Computed values

Task: estimate the r2SCAN meta-GGA result for triclinic Mn2(BO3)(CO3) in P-1.
Answer: mean atomic volume 9.7 Å³ per atom

In experiments on LaVO4 (P21/c), the volume is 13.91 Å³/atom (diffraction).
Task: estimate the r2SCAN+U result for tetragonal LaVO4.
Answer: mean atomic volume 15.2 Å³ per atom

Task: estimate the r2SCAN+rVV10 result for tetragonal CsAg2F5 in I41md.
Answer: mean atomic volume 18.7 Å³ per atom

Q: What does r2SCAN meta-GGA give for hexagonal CrCoAs in P-62m (spin-paired calculation)?
A: The mean atomic volume is 12.0 Å³ per atom.

Q: What does r2SCAN+U give for KYVO4 in P4/nmm?
A: The mean atomic volume is 13.4 Å³ per atom.

When Sc3Ni2Si3 (Cmcm) is measured, the volume is 15.80 Å³/atom (diffraction).
Q: What does DFT (PBE) give for orthorhombic Sc3Ni2Si3 in Cmcm?
A: The mean atomic volume is 15.8 Å³ per atom.

Q: What does DFT (PBE) give for orthorhombic V3SiB4 in Pmmm?
A: The mean atomic volume is 9.0 Å³ per atom.

Q: What does r2SCAN meta-GGA give for tetragonal NaMnCrTe2 in P-4m2?
A: The mean atomic volume is 30.0 Å³ per atom.

Task: estimate the r2SCAN meta-GGA result for tetragonal CeCo2B2C in I4/mmm.
Answer: mean atomic volume 10.8 Å³ per atom

Task: estimate the r2SCAN meta-GGA result for trigonal Ni2O3(ClO4) in P-3.
Answer: mean atomic volume 13.7 Å³ per atom

Task: estimate the r2SCAN+rVV10 result for Tl3Au4Te3 in P21/m.
Answer: mean atomic volume 28.4 Å³ per atom

Task: estimate the r2SCAN meta-GGA result for rhombohedral PtCd3Zn in R-3m.
Answer: mean atomic volume 22.7 Å³ per atom

Task: estimate the DFT (PBE) result for Cu2NiSnS4 in I-4.
Answer: mean atomic volume 19.4 Å³ per atom

Task: estimate the r2SCAN meta-GGA result for η-Ta2N3.
Answer: mean atomic volume 9.9 Å³ per atom

In experiments on UGeTe (I4/mmm), the volume is 24.73 Å³/atom (diffraction).
Q: What does r2SCAN meta-GGA give for tetragonal UGeTe in I4/mmm?
A: The mean atomic volume is 25.6 Å³ per atom.

Q: What does r2SCAN meta-GGA give for tetragonal NbNi2ZnSb2 in I-42d?
A: The mean atomic volume is 17.6 Å³ per atom.